DFT results

PET-OMat-S (machine-learned potential) run on Co₂PdSi₆ [P3̄m1, #164] (remark: without LO-TO splitting) finished: ω_max(Γ) = 368 1/cm
PBE run on ZrSiC₂ [P3m1, #156], under uniaxial strain of +1% in the [11̄00] direction (remark: without LO-TO splitting) finished: ω_max(Γ) = 826 1/cm
PBE run on Hf₃NbO₈ [P4/mmm, #123] (remark: without LO-TO splitting) finished: ω_max(Γ) = 664 1/cm
PET-OMat-S (machine-learned potential) run on Pt₂CoNi [I4̄m2, #119] (remark: without LO-TO splitting) finished: ω_max(Γ) = 200 1/cm
PBEsol run on SiC [P3m1, #156], under +2.25% shear between [0001] and [11̄00] (remark: without LO-TO splitting) finished: ω_max(Γ) = 920 1/cm [measured: unstrained SiC (3-layer polytype, F-43m): highest zone-centre phonon = 795 cm⁻¹ (Raman)]
PBEsol run on tetragonal SrTiO3 [I4/mcm], +1% uniaxial strain along [001] (remark: without LO-TO splitting) finished: ω_max(Γ) = 813 1/cm [measured: unstrained SrTiO3 (cubic perovskite, Pm-3m): highest zone-centre phonon = 546 cm⁻¹ (earlier experimental reports)]
PET-OMat-S+D3(BJ) (machine-learned potential) run on ordered Mg₀.₂₅Zn₀.₇₅O [I4̄2m, #121], +3% (100) biaxial strain, out-of-plane dimension fixed (remark: without LO-TO splitting) finished: ω_max(Γ) = 490 1/cm
rigid-ion Morse (force field) run on SrCaZr2O6 [P4/mmm] (remark: without LO-TO splitting) finished: ω_max(Γ) = 920 1/cm
PET-OMat-S (machine-learned potential) run on ZrRuNiSi₂ [I4̄m2, #119] (remark: without LO-TO splitting) finished: ω_max(Γ) = 489 1/cm
PBEsol run on half-Heusler HfNiSi, 4 GPa (remark: without LO-TO splitting) finished: ω_max(Γ) = 322 1/cm
PET-MAD-S 1.6 (machine-learned potential) run on Cs₄SnWCl₁₂ [P4/mmm, #123] (remark: without LO-TO splitting) finished: ω_max(Γ) = 334 1/cm
PET-MAD-S 1.6 (machine-learned potential) run on Y2ZrNb [Pmm2] (remark: doubtful: it relaxed to a cell whose proportions differ from the given one's by over 8%; without LO-TO splitting) finished: ω_max(Γ) = 173 1/cm